DFT results

With GGA-PBEsol, we obtain for rock salt InN (lattice fixed to that of HfN) a mean NN distance of 2.245 angstrom and a mean distance d_avg of the 6 nearest atoms from the In site of 2.245 angstrom.
With GGA-PBEsol, we obtain for zinc blende GeC (F-43m) ((001) plane strained biaxially by +2%) a calculated Eg of 1.2 eV.
With r²SCAN, we obtain for Sr2ZrNbO6 (P4/mmm) (12 GPa) a calculated Eg of 0.0 eV.
With SevenNet-l3i5 (machine-learned potential), we obtain for YScGaN3 (P3m1) (remark: without LO-TO splitting) a highest Γ-point phonon frequency of 612 cm^-1.
Calculations on FeAl (Pm-3m) (-2% [001] uniaxial strain) with GGA-PBEsol (remark: without LO-TO splitting) yield a highest Γ-point phonon frequency of 365 cm^-1.
Calculations on Rb5Sr2As3 (I4/mmm) (on the lattice of K5Sr2As3) with GGA-PBE yield a mean NN distance of 3.396 angstrom and an average distance from the Rb site to its first coordination shell of 3.710 angstrom.
With HSE06@PBE, we obtain for CsAuSe (Cmcm) a calculated smallest valence-to-conduction band gap at the same k-point of 2.727 eV.
With r²SCAN+rVV10, we obtain for NbW2Mo3 (Cmm2) ((010) plane strained biaxially by -3%) a calculated Eg of 0.0 eV.
Calculations on Pt2CdSe3 (P-3m1) with GGA-PBE (remark: doubtful: it includes the strain energy of another functional's geometry) yield a ΔHf of -0.3 eV/atom.
Calculations on RuSi (P6_3/mmc) (input structure: wurtzite (B4)) with SCAN yield a ΔHf of 0.0 eV/atom. Measurements on RuSi (phase not stated) find a formation enthalpy of -84.5 kJ/mol (298 K).
Calculations on MgZnSe2 (P63mc) (at 8 GPa) with MACE-MPA-0+D3(BJ) (machine-learned potential) yield a mean atomic volume of 22 Å³/atom.
With SevenNet-0+D3(BJ) (machine-learned potential), we obtain for YAlO3 (R-3c) (remark: without LO-TO splitting) a highest Γ-point phonon frequency of 758 cm^-1.
With optB88-vdW, we obtain for SrPbZr2O6 (P4/mmm) a mean atomic volume of 15 Å³/atom.
With GGA-PBE, we obtain for B2 RuAl ((001) plane strained biaxially by -1.5%) (remark: without LO-TO splitting) a highest Γ-point phonon frequency of 325 cm^-1.
Calculations on PdAu2In3 (R3m) ((0001) plane strained biaxially by +0.5%) with GGA-PBE yield a length of lattice vector a of 4.629 angstrom, a c of 22.45 angstrom, a mass density of 10.10 g/cm3, a mean NN distance of 2.763 angstrom, a smallest first-neighbour distance of indium of 2.721 angstrom and a longest In bond length in the first coordination shell of 3.474 angstrom.
With GGA-PBE, we obtain for Mg2Cu5 (I4/mmm) a mean atomic volume of 14 Å³/atom.
With r²SCAN, we obtain for a two-dimensional (2D) nanosheet of Ga2SeTe2 (lattice fixed to that of Sc2SeTe2) a DOS near EF (about ±0.2 eV) of 0.394 states/eV per atom.
Calculations on PdNiAuAg (Cm) with GGA-PBE yield a length of lattice vector a of 9.379 angstrom, a unit-cell edge length b of 2.833 angstrom, a c of 4.787 angstrom, a mass density of 12.58 g/cm3, a mean NN distance of 2.694 angstrom and an angle β between the conventional lattice vectors a and c of 102.8 °.
With LDA, we obtain for HfTaNb2N4 (P2/m) a mean atomic volume of 11 Å³/atom.
Calculations on α-PbO2-type SnO2 (-1.5% [100] uniaxial strain) with HSE03 yield a calculated smallest valence-to-conduction band gap at the same k-point of 2.886 eV. Experimentally, SnO2 (Pbcn) has a band gap of 3.74 eV (film, optical transmission).
Calculations on Ga3Al2As3Sb2 (I-4m2) (6 GPa) with GGA-PBE yield a mean atomic volume of 24 Å³/atom.
With SevenNet-l3i5 (machine-learned potential), we obtain for Ba2PbSnO6 (P4/mmm) (remark: without LO-TO splitting) a highest Γ-point phonon frequency of 621 cm^-1.
Calculations on La2NiSnO6 (Fm-3m) (at 10 GPa) with WC yield a highest spin magnetic moment among all atomic sites of 1.507 μ_B.
Calculations on Tl2SnPbI6 (P4/m) with GGA-PBE yield an electron effective mass m* of 0.16 m0.